Simulation summary

We ran revPBE on B3NP2 in Imm2 and found that its theoretical E_gap is 0.73 eV. We ran GGA-PBEsol on the PtNiGe2(100) surface in Pmn21 (5.3 Å film) and found that its theoretical E_gap is 0.00 eV. We ran GGA-PBE on the TlBi2(11-20) surface in P6/mmm (14.4 Å film) and found that its theoretical E_gap is 0.00 eV. In the lab, bulk TlBi2 (P6/mmm) shows a band gap of 0 eV (a metal, no gap). When the (110) surface of zinc-blende AlP in F-43m (5.8 Å film) is calculated with PBEsol+D3, the theoretical E_gap is 0.38 eV. Measurements on bulk AlP (F-43m) find a band gap of 2.5 eV (300 K). We ran HSE06@PBE on the monoclinic GaAlO3(001) surface in C2/m (11.0 Å film) and found that its theoretical E_gap is 3.43 eV. In experiments on GaAlO3 (alloy, R-3c), the band gap is 6.45 eV (film, XPS energy-loss onset). We ran HSE06@PBE on the (010) surface of Ge4SSeTe2 in Cm (6.0 Å film) and found that its theoretical E_gap is 1.03 eV. When the orthorhombic tungsten diphosphide(010) surface (16.7 Å film) is calculated with GGA-PBE, the theoretical E_gap is 0.00 eV. In the lab, bulk WP2 (Cmc21) shows a band gap of 0 eV (a metal, no gap). When the (11-20) surface of MgZnSe2 in P3m1 (8.2 Å film) is calculated with HSE06@PBE, the theoretical E_gap is 3.38 eV. When the (111) surface of L12 ScPd3 in Pm-3m (6.8 Å film) is calculated with GGA-PBE, the theoretical E_gap is 0.00 eV. We ran HSE06@PBE on HfSn2GeO8 in P2/m and found that its theoretical E_gap is 3.30 eV. When the Nb2S5(100) surface in C2 (11.7 Å film) is calculated with HSE06+D3(BJ), the theoretical E_gap is 1.28 eV. We ran HSEsol on an isolated sheet of SbTaSe4 (remark: doubtful: the step to a band edge, which was taken from another method's bands, may not hold here) and found that its theoretical E_gap is 0.00 eV. We ran r²SCAN on Ti2ZrSe4Te2 in C2/m and found that its theoretical E_gap is 0.00 eV. We ran GGA-PBE on the (010) surface of Ge3Si in Imm2 (19.6 Å film, hydrogen-capped) and found that its theoretical E_gap is 0.29 eV. When the CoPtAgAl(110) surface in F-43m (8.6 Å film) is calculated with r²SCAN, the theoretical E_gap is 0.00 eV. We ran LDA on an isolated sheet of CdCl2 (cadmium dichloride) in R-3m (3 layers) and found that its theoretical E_gap is 3.39 eV. In the lab, bulk CdCl2 (R-3m) shows a band gap of 6.4 eV (single crystal, near-normal-incidence reflectance). We ran HSE06@PBE on Cd3F2Br2Cl2 in Fmmm and found that its theoretical E_gap is 3.55 eV. When Ta2WPtSi2Ge2 in Pm is calculated with GGA-PBE, the theoretical E_gap is 0.00 eV. When Ni5Pd3Si2Ge6 in Pm is calculated with r²SCAN, the theoretical E_gap is 0.00 eV. When the Nb2AsP(100) surface in Imm2 (10.2 Å film) is calculated with revPBE, the theoretical E_gap is 0.00 eV. We ran HSE03 on an isolated sheet of CrSBr (chromium thiobromide) in Pmmn (2 layers) and found that its theoretical E_gap is 1.69 eV. In the lab, CrSBr (Pmmn) shows an optical gap of 1.33 eV (film, 2 layers, 4 K, micro-photoluminescence). We ran optB88-vdW on cuprite red copper oxide and found that its theoretical E_gap is 0.50 eV. When it is measured, the band gap is 2.0 eV (bulk). When Nb3VO8 in Immm is calculated with HSEsol, the theoretical E_gap is 0.00 eV. When the K2ClBr(11-20) surface in R-3m (6.8 Å film) is calculated with PBE+D3(BJ), the theoretical E_gap is 3.86 eV. We ran WC on GeSi5 in P3m1 and found that its theoretical E_gap is 0.43 eV. When a (110) film of Sn (about 10 Å thick) is calculated with LDA, the theoretical E_gap is 0.00 eV. We ran LDA on Sc6VTe2 in P-62m and found that its theoretical E_gap is 0.00 eV. We ran LDA on the Ga2Al2SbAs3(11-20) surface in R3m (6.2 Å film) and found that its theoretical E_gap is 0.27 eV. We ran LDA on Au3Bi3In2Sn in P3m1 and found that its theoretical E_gap is 0.00 eV. When Cd2ZnHgSe4 in Pc is calculated with GGA-PBE (remark: doubtful: the gap is so narrow that the bands may be crossed or inverted), the theoretical E_gap is 0.14 eV. We ran GGA-PBEsol on the (100) surface of NiAg2Cu3 in C2/m (8.0 Å film) and found that its theoretical E_gap is 0.00 eV. When the HfSiC2(11-20) surface in R3m (6.6 Å film) is calculated with HSE06@PBE, the theoretical E_gap is 1.62 eV.